C8H14Cl2N10 (P-1): calculated and measured properties

Volume: calculated: r2SCAN+rVV10 9.2 Å³/atom | lab: 9.63 Å³/atom (293 K, diffraction); 9.50 Å³/atom (173 K, diffraction)